Simulation summary

PET-OMAD-S (machine-learned potential) run on SnSi4C5 (R3m, #160) finished: volume = 11.4 Å³/atom
PET-OMat-S (machine-learned potential) run on Pt3CoGeSi3 (Pm) finished: volume = 14.8 Å³/atom
GGA-PBEsol run on Cd2STe (Cm), +3% biaxial strain in the (010) plane finished: volume = 30.1 Å³/atom
PET-MAD-S 1.6+D3(BJ) (machine-learned potential) run on Sb4Se3S3 (Pmn21, #31), -1.6% equibiaxial strain in (010) finished: volume = 25.9 Å³/atom
PET-OMat-S (machine-learned potential) run on HfW2TiO8 (Pm, #6), uniaxial strain ∥ [010]: -2% (remark: doubtful: it relaxed to a cell whose proportions differ from the given one's by over 8%) finished: volume = 12.0 Å³/atom
GGA-PBE run on MgNb2O6 (P-421m, #113), uniaxial strain ∥ [110]: +1.5% finished: volume = 11.9 Å³/atom; vs observed: unstrained MgNb2O6 (Pbcn): volume = 11.31 Å³/atom (diffraction)
LDA run on BiScSeTe2 (R3m) finished: volume = 28.0 Å³/atom
vdW-DF-cx run on CuSe (Fm-3m, #225) finished: volume = 17.1 Å³/atom; vs observed: CuSe (P63/mmc): volume = 19.31 Å³/atom (diffraction)
GGA-PBEsol run on Mn2PBr (P3m1, #156) (remark: not the ground state) finished: volume = 19.1 Å³/atom
SevenNet-0 (machine-learned potential) run on Mg4SnSiO8 (P2/m), at 6 GPa finished: volume = 9.8 Å³/atom
LDA run on ZrTiO4 (P-3m1, #164) finished: volume = 12.2 Å³/atom
PET-MAD-S 1.6 (machine-learned potential) run on Sb3Ga3N4As2 (P3m1) finished: volume = 19.4 Å³/atom
GGA-PBE run on WO3 (P-421m) finished: volume = 14.3 Å³/atom; vs observed: WO3 (P21/c): volume = 13.22 Å³/atom (diffraction)
PBE+D3(BJ) run on In3GaTe2Se2 (P3m1, #156), uniaxial strain ∥ [11-20]: +0.8% finished: volume = 31.2 Å³/atom
SevenNet-0 (machine-learned potential) run on monoclinic Cu2GeS3 (Cc, #9) finished: volume = 18.8 Å³/atom
LDA run on GaAl4P4As (R3m, #160), pressurized to 2 GPa finished: volume = 19.9 Å³/atom
SevenNet-l3i5 (machine-learned potential) run on SnGe (P2, #3) finished: volume = 23.9 Å³/atom
PBE+D3(BJ) run on MgSn3Cd2O6 (P4mm, #99), pressurized to 3 GPa finished: volume = 15.1 Å³/atom
MACE-MPA-0 (machine-learned potential) run on Fe3Cu5 (Pmm2) finished: volume = 12.0 Å³/atom
GGA-PBE run on Ce3GaBr3 (Pm-3m, #221) finished: volume = 31.3 Å³/atom; vs observed: volume = 30.92 Å³/atom (293 K, diffraction)
MACE-MPA-0 (machine-learned potential) run on Mn2ZnS3 (Immm, #71), uniaxial strain ∥ [001]: +1.5% (remark: not the ground state) finished: volume = 17.2 Å³/atom
CHGNet 0.3.0 (machine-learned potential) run on Ti3C2Si (P63/mmc), -1.6% biaxial strain in the (0001) plane finished: volume = 11.9 Å³/atom; vs observed: unstrained Ti3C2Si (P63/mmc): volume = 11.96 Å³/atom (diffraction)
PET-OMat-S (machine-learned potential) run on Sn4SiC3 (Pmm2) finished: volume = 19.4 Å³/atom
GGA-PBEsol run on Pt4S3Se3Te2 (Pm, #6), uniaxial strain ∥ [010]: -0.8% finished: volume = 20.5 Å³/atom
GGA-PBE run on MgAu2Al (P63/mmc, #194), uniaxial strain ∥ [0001]: -2% finished: volume = 18.2 Å³/atom
r²SCAN run on Hg2ZnTe3 (Imm2, #44) finished: volume = 33.0 Å³/atom
GGA-PBE run on GeZrN2 (P-6m2, #187) finished: volume = 13.1 Å³/atom
PET-OMAD-S (machine-learned potential) run on Sb2Te3 (C2/c, #15) finished: volume = 30.9 Å³/atom; vs observed: Sb2Te3 (R-3m): volume = 31.97 Å³/atom (302 K, diffraction)
GGA-PBEsol run on SrZrRu6Si4 (P6/mmm), at 8 GPa finished: volume = 15.1 Å³/atom
r²SCAN run on K3Au3Bi2 (P-6m2, #187) finished: volume = 30.0 Å³/atom
GFN1-xTB (tight binding) run on 3R-NbSe2, -1.5% equibiaxial strain in (0001) finished: volume = 17.2 Å³/atom; vs observed: unstrained NbSe2 (R3m): volume = 21.62 Å³/atom (diffraction)
r²SCAN run on Sn2CdSeTe2 (P3m1) finished: volume = 29.3 Å³/atom